DFT results

| Crystal | Symmetry | System | Functional | Volume per atom [Å³/atom] | measured |
|---|---|---|---|---|---|
| MgSnO2 | P3m1 | - | PET-OMat-S (machine-learned potential) | 16.0 | - |
| rock-salt RbH | Fm-3m | biaxial ε_∥ = +0.75%, (001) plane | vdW-DF-cx | 27.3 | unstrained RbH (Fm-3m): volume = 27.50 Å³/atom (diffraction) |
| SrCuSb | P63/mmc | - | vdW-DF2 | 28.9 | - |
| B2 RuSi | - | - | DFT (r2SCAN) | 12.4 | - |